Simulation summary

Formula & Symmetry & Case & Functional & Result & lab value \\
\hline
LaRhPdSbAs & P4/nmm, #129 & biaxial ε∥ = -3%, (001) plane & DFT-r2SCAN & lattice constant a 4.386 Å; lattice constant c 10.47 Å; density 8.988 g/cm³; mean distance to the nearest neighbour 2.693 Å; shortest distance from As to its first shell of neighbours 2.448 Å; longest distance from As to its first shell of neighbours 2.448 Å & - \\
PbGe3Te4 & R3m, #160 & 2 GPa & DFT-PBEsol & onset of strong absorption (10 per μm) 0.834 eV; reflectance at 589 nm 71.98 %; refractive index at 589 nm 4.169; extinction coefficient at 589 nm 5.726; refractive index at 193 nm 1.153; extinction coefficient at 193 nm 1.881 & - \\
C14H12F12I2N2 & P-1, #2 & 2 GPa & r²SCAN+D3(BJ) & volume 10.4 Å³ per atom & C14H12F12I2N2 (P-1) at ambient pressure: volume = 12.08 Å³/atom (90 K, diffraction) \\
Mg2TaN3 & C2/c & -1.5% uniaxial strain along [010] & DFT-HSE06 & volume 12.1 Å³ per atom & - \\
intermetallic Ca2Rh3Zn & R-3m, #166 & uniaxially strained by +2% along [0001], zero transverse strain & PET-MAD-S 1.6 (machine-learned potential) & energy relative to the unstrained cell 4.209 meV/atom; uniaxial stress, positive in tension 3.775 GPa & - \\
Pt5Zn3 & Pbam & - & HSE03 & computed band gap 0.00 eV & - \\
tetragonal silver indium selenide & - & under uniaxial strain of +2.4% in the [001] direction & GW (G0W0@HSE06) & computed smallest direct gap 0.992 eV; median energy of the optical transitions 5.078 eV & unstrained AgInSe2 (chalcopyrite, I-42d): band gap = 1.2 eV (298 K) \\
zinc-blende mercury selenide & F-43m, #216 & - & RPA@r²SCAN & formation energy -0.20 eV per atom & formation enthalpy = -10.4 kcal/mol (298 K) \\